Calculated properties

When Bi2RuFeO6 (R3) (-3% biaxial strain in the (11-20) plane) is calculated with DFT-PBEsol, the DOS within ~0.2 eV of EF is 0.600 states/eV per atom, the largest atomic spin magnetic moment is 3.540 Bohr magnetons, the E_strain is 8.094 meV atom⁻¹ and the average in-plane stress (tensile positive) is -3.604 GPa. We ran HSEsol on Ba4KOSb3 (I4/mcm) and found that its calculated Eg (direct) is 1.700 eV. We ran SevenNet-0 (machine-learned potential) on GeO4Si (P63) and found that its heat of formation is -2.22 eV per atom. When BaHf2O6Sr (Fm-3m) is calculated with DFT (LDA), the bulk modulus K is 188 GPa. When BInP2 (P3m1) (+1% uniaxial strain along [0001]) is calculated with MACE-MPA-0 (machine-learned potential), the E_strain is 0.569 meV atom⁻¹ and the stress along the uniaxial loading direction (positive for tension) is 0.966 GPa. When CaCdPt2 (Fm-3m) is calculated with DFT-r2SCAN, the minimum optical phonon frequency ω_min at the Γ point (imaginary modes negative) is 66.83 cm-1. When B2BaO6Zr (R-3) (-1% biaxial strain in the (0001) plane) is calculated with DFT-PBEsol, the electron effective mass m* is 1.56 m_e. We ran DFT-r2SCAN on Ba2ZnTeO6 (Fm-3m) (+2% biaxial strain in the (001) plane) and found that its calculated Eg (direct) is 1.561 eV. We ran rev-vdW-DF2 on In2SnTe4 (R-3m) and found that its mass density is 6.437 g/cm3, its mean nearest-neighbour distance is 3.000 Å, its a-axis lattice constant is 4.337 Å, its cell length c is 40.79 Å and its mean In-site bond distance (CN = 6) is 3.060 Å. We ran DFT-PBE on marcasite-type ruthenium diantimonide (Pnnm) (+2.4% biaxial strain in the (001) plane) and found that its volume per atom is 22.6 A^3/atom. When unstrained RuSb2 (Pnnm) is measured, the volume is 21.05 Å³/atom (diffraction). When Mo3S8W (Imm2) is calculated with optB88-vdW, the volume per atom is 18.6 A^3/atom. We ran r2SCAN+D3(BJ)-ATM on Ga8S3Se5 (P3m1) and found that its hole effective mass (harmonic mean over directions) is 0.343 m_e.